{"compound": "Ge5S4Te", "space_group": "R-3m", "method": "PET-OMat-S (machine-learned potential)", "VRH shear modulus G [GPa]": 34.46, "Hill-averaged Young's modulus [GPa]": 86.05, "elastic constant C11 [GPa]": 98.53, "elastic constant C12 [GPa]": 30.40, "elastic constant C13 [GPa]": 41.87, "elastic constant C33 [GPa]": 88.03}
{"compound": "TaSi3CGe3", "space_group": "Pmm2", "method": "LDA", "mean density of states in a window of roughly ±0.2 eV centred on E_F [states/eV per atom]": 0.428}
{"compound": "ordered Ga0.75Al0.25N", "space_group": "I-42m", "system": "-3% uniaxial deformation along [001]", "method": "CHGNet 0.3.0 (machine-learned potential)", "remark": "without LO-TO splitting", "highest optical phonon frequency at Γ [1/cm]": 597}
{"compound": "ordered GaP0.5Sb0.5", "space_group": "R3m", "method": "r2SCAN", "lowest ω_opt(Γ) (< 0 if imaginary) [1/cm]": 41.82}
{"compound": "MnTe", "space_group": "Cmc21", "system": "ε_biax = +2.4% in the (100) plane", "expt.": "unstrained MnTe (α, NiAs type, P63/mmc): density 6.14 g/cm³ (from older lattice constants, X-ray lattice constants)", "method": "PBEsol", "lattice parameter along the a axis [angstrom]": 4.260, "lattice parameter b [angstrom]": 7.549, "lattice parameter c [angstrom]": 7.357, "mass density [g/cm³]": 5.124, "mean NN distance [angstrom]": 2.672, "minimum first-shell coordination distance d_min of Te [angstrom]": 2.672}
{"compound": "Ag2Ga2STe3", "space_group": "C2", "method": "HSE06", "calculated band gap [eV]": 1.37}
{"compound": "Sc2FeRuIn2", "space_group": "Amm2", "system": "+3.6% uniaxial deformation along [100]", "method": "r2SCAN", "lowest ω_opt(Γ) (< 0 if imaginary) [1/cm]": 105.6}
{"compound": "ZrTiNbGa", "space_group": "Cmm2", "method": "LAK", "mean density of states in a window of roughly ±0.4 eV centred on E_F [states/eV per atom]": 1.024}
{"compound": "SrBi2O6", "space_group": "P-31m", "system": "+4.5% (10-10) biaxial strain, out-of-plane dimension fixed", "method": "SCAN+rVV10", "total energy per atom referenced to zero strain [meV per atom]": 31.32, "mean in-plane stress σ_∥ (positive = tensile) [GPa]": 6.676}
{"compound": "MgBeSi2P4", "space_group": "I-4", "method": "LDA", "electron effective mass m* [m₀]": 0.42}
{"compound": "MoPt2Au2", "space_group": "P-3m1", "system": "+2% uniaxial strain along [1-100], other dimensions held", "method": "PBEsol", "calculated band gap [eV]": 0.00}
{"compound": "RbTaF6", "space_group": "Fm-3m", "method": "TM", "V/N [Å³/atom]": 25.8}
{"compound": "AgInTe2", "space_group": "I-42d", "system": "+2.25% uniaxial deformation along [110]", "expt.": "unstrained AgInTe2 (I-42d): band gap 0.96 eV", "method": "HSE06", "calculated band gap [eV]": 0.95}
{"compound": "AgCoP", "space_group": "F-43m", "method": "HSE06", "V/N [Å³/atom]": 16.2}
{"compound": "TiCu2Zn", "space_group": "F-43m", "method": "PBEsol", "lowest ω_opt(Γ) (< 0 if imaginary) [1/cm]": 168.8}
{"compound": "perovskite LaLuO3", "system": "-2% uniaxial deformation along [100]", "expt.": "LaLuO3 (Pnma): optical gap 5.6 eV (at an unstated temperature, on a single crystal)", "method": "PBEsol+D3(BJ)", "calculated direct band gap [eV]": 4.061}